Calculated properties

orthorhombic Pd3K2Te4(110) surface [Fmmm], t_film = 11.4 Å; HSE06; calculated band gap 0.00 eV
chalcopyrite MgSiAs2 [I-42d]; GLLB-SC; calculated band gap 2.23 eV [measured: optical gap 1.83 eV (at an unstated temperature)]
trigonal AuLaAsH(11-20) surface [P3m1], t_film = 10.8 Å; sX-LDA; calculated band gap 0.26 eV
Sc3NiAl3Si2 [P-62m], (10-10) surface, 22.7 Å film; HSE06; calculated band gap 0.00 eV
VB [I41/amd]; GAM; calculated band gap 0.00 eV [measured: VB (Cmcm): band gap 0 eV (metallic, no gap)]
tetragonal Pt5Ru [P4/mmm]; HSE06; calculated band gap 0.00 eV
rhombohedral Cu2YMg2Ge2(11-20) surface [R-3m], t_film = 4.2 Å; HSE06; calculated band gap 0.00 eV
Ga3Pt2Sc3, film with its surfaces parallel to the (10-10) planes, ~12 Å thick, indexed on the ordered crystal's axes, outermost Pt replaced by Ni; HISS; calculated band gap 0.00 eV
SnAg4Se5, film with its surfaces parallel to the (001) planes, approximately 8 Å thick; HSE06; calculated band gap 0.00 eV
La2Mg6Ge3, film with its surfaces parallel to the (10-10) planes, ~7 Å thick, indexed on the ordered crystal's axes, outermost Ge replaced by Si; r²SCAN; calculated band gap 0.00 eV
tetragonal Zn3Ag4(100) surface [I4/mmm], t_film = 7.6 Å; HISS; calculated band gap 0.00 eV
Y3Pd2Sn3 [P-62m], (10-10) surface, 19.6 Å film; vdW-DF2; calculated band gap 0.00 eV